Simulation summary

[DFT (PBE)] In2Ga2P3Sb in Cm: atomic volume = 25.6 Å^3/atom
[SevenNet-0 (machine-learned potential)] Zr4RuPt3Si4 in Pm: atomic volume = 16.5 Å^3/atom
[DFT (PBEsol)] TaVSe5 in I4mm, at 4 GPa: atomic volume = 32.8 Å^3/atom
[rigid-ion Morse (force field)] Sr2TiSnO6 in P4/mmm, at 4 GPa: atomic volume = 12.5 Å^3/atom
[DFT (LDA)] Os2FeSn in Fm-3m: atomic volume = 14.3 Å^3/atom
[DFT (PBE)] CdZnSeTe in R3m, (10-10)-plane biaxial strain: +2.4%: atomic volume = 30.8 Å^3/atom
[DFT (LDA)] PdNiSi2 in Pmn21: atomic volume = 13.0 Å^3/atom
[DFT (PBEsol)] CdHgSSe in P3m1: atomic volume = 26.9 Å^3/atom
[MACE-MPA-0 (machine-learned potential)] TiTaSi4 in F222: atomic volume = 14.4 Å^3/atom
[DFT (PBE)] Pb2ZrTiO6 in P4/mmm: atomic volume = 13.6 Å^3/atom
[DFT (PBEsol)] Ga5BN4As2 in P3m1: atomic volume = 13.4 Å^3/atom
[DFT (r2SCAN)] ZrWSn2Se4S4 in C2/m, (100)-plane biaxial strain: -0.75%: atomic volume = 25.1 Å^3/atom
[SevenNet-l3i5 (machine-learned potential)] Cu8S7Se in P3m1: atomic volume = 17.9 Å^3/atom
[DFT (PBEsol)] CaPb2Zr3O9 in Amm2, +2% uniaxial strain along [010]: atomic volume = 14.4 Å^3/atom
[WC] HfWCo2 in P4/mmm: atomic volume = 13.8 Å^3/atom
[DFT (PBE)] RuNiIrAl2 in I4mm: atomic volume = 13.5 Å^3/atom
[DFT (PBE)] NbCrCSi in Pmm2: atomic volume = 12.4 Å^3/atom
[DFT (LDA)] Mg3MnTe4 in P-4m2: atomic volume = 31.2 Å^3/atom
[AM05] Li2VNbO6 in Amm2: atomic volume = 13.3 Å^3/atom
[DFT (PBEsol)] Ga7N4P3 in R3m, +1% [0001] uniaxial strain: atomic volume = 14.9 Å^3/atom
[DFT (PBE)] Cs2PdI2F4 in C2/m (remark: doubtful: the cell may not be fully relaxed): atomic volume = 32.0 Å^3/atom
[DFT (r2SCAN)] CaO, at 12 GPa: atomic volume = 12.8 Å^3/atom [measured: CaO (Fm-3m) at ambient pressure: volume = 13.92 Å³/atom (300 K, diffraction)]
[r2SCAN+rVV10] SrGeCO in P3m1: atomic volume = 18.9 Å^3/atom
[DFT (LDA)] hexagonal WC in P-6m2: atomic volume = 10.1 Å^3/atom [measured: volume = 10.38 Å³/atom (300 K, diffraction)]